Computed values

When AlSeCl [Pmmn] is calculated with rev-vdW-DF2, the theoretical smallest direct gap is 1.408 eV.
As measured, Ru (P63/mmc) has a volume of 13.57 Å³/atom (diffraction). When Ru [Pm-3n] is calculated with GGA-PBEsol, the volume is 13.7 Å³ per atom.
When Nb2PdS4 [C2/m] is calculated with HISS, the density of states within about 0.2 eV of the Fermi level is 0.176 states/eV per atom.
We ran PET-OMat-S (machine-learned potential) on Ag4 Al2 Y3 [C2/m, monoclinic] and found that its bulk modulus is 67 GPa.
We ran WC on HgO (mercury oxide) [Pm$\bar{3}$m, cubic] (on the lattice of CdO) and found that its density of states within about 0.2 eV of the Fermi level is 0.459 states/eV per atom and its mean Fermi velocity is 2.030 10⁵ m/s.
When Sr2Ca2Sb2Se [I4/mmm] (at 1 GPa) is calculated with EV93, the theoretical smallest direct gap is 1.261 eV.
When Au1 Bi1 O1 S1 [Cmme, orthorhombic] is calculated with MACE-MPA-0 (machine-learned potential), the volume is 18.7 Å³ per atom.
We ran PBEsol+DMFT on RuI$_{3}$ (ruthenium triiodide) [P$\bar{3}$1m, trigonal] and found that its largest lasting moment of a d shell in the paramagnet is 0.589 μB, its largest instantaneous moment of a d shell is 1.471 μB and its mass enhancement of the quasiparticles is 1.622.
In experiments on unstrained Y2Si2O7 (P21/m), the volume is 12.79 Å³/atom (diffraction). We ran GGA-PBEsol on Y2Si2O7 [P21/m] (+1% biaxial strain in the (001) plane) and found that its volume is 12.9 Å³ per atom.
We ran GGA-PBEsol on Sb6 Sc1 Y5 [C2/m, monoclinic] and found that its volume is 28.0 Å³ per atom.
We ran r²SCAN on Ba2 Cr1 O6 U1 [Fm$\bar{3}$m, cubic] and found that its elastic Debye temperature is 441.7 K.
When O1 Rb2 Sb2 Se3 [P1, triclinic] is calculated with PBEsol+D3(BJ) (remark: doubtful: it includes the strain energy of another functional's geometry), the formation energy is -0.81 eV per atom.
We ran GGA-PBEsol on Cd1 In1 Li1 Se3 [Cm, monoclinic] and found that its bulk modulus is 37 GPa.
When B6 Mo2 Sc1 [P6/mmm, hexagonal] is calculated with r2SCAN+rVV10, the volume is 8.9 Å³ per atom.
We ran HSE06 on Co1 N5 Zr4 [I4/m, tetragonal] (remark: not the ground state) and found that its theoretical band gap is 0.00 eV.
When Nb2V3Ru3 [Cmmm] is calculated with r²SCAN, the volume is 14.5 Å³ per atom.
When Al4 Cu1 Nb5 [P4/mmm, tetragonal] (-0.8% biaxial strain in the (110) plane) is calculated with optPBE-vdW, the theoretical band gap is 0.00 eV.
When Ga3 In3 P2 Sb4 [Cm, monoclinic] (-3% biaxial strain in the (001) plane) is calculated with r²SCAN, the energy relative to the unstrained cell is 20.11 meV/atom and the mean in-plane stress, positive in tension is -3.867 GPa.
We ran HSE06 on La6MoO12 [R-3] and found that its theoretical band gap is 3.70 eV.
We ran r²SCAN on Mg1 Pb3 S3 Se1 [Pmmm, orthorhombic] and found that its lattice constant a is 4.082 Å, its lattice constant b is 5.924 Å, its lattice constant c is 8.404 Å, its density is 6.710 g/cm³ and its mean distance to the nearest neighbour is 2.828 Å.
When C1 Ge1 Sn1 [Imma, orthorhombic] is calculated with r²SCAN (remark: doubtful: the cells may differ in a second way, such as a distortion that only some of them made, so their differences needn't come from the stated change), the density of states within about 0.4 eV of the Fermi level is 0.247 states/eV per atom.
When Hg2ZnSb2 [P3m1] (+0.5% biaxial strain in the (0001) plane) is calculated with LAK, the density of states within about 0.2 eV of the Fermi level is 0.393 states/eV per atom.
When As1 B2 In2 N3 [P3m1, trigonal] is calculated with OFR2 (remark: doubtful: it includes the strain energy of another functional's geometry), the formation energy is 0.03 eV per atom.
We ran GGA-PBEsol on CdZn3SnO6 [R3m] and found that its formation energy is -1.37 eV per atom.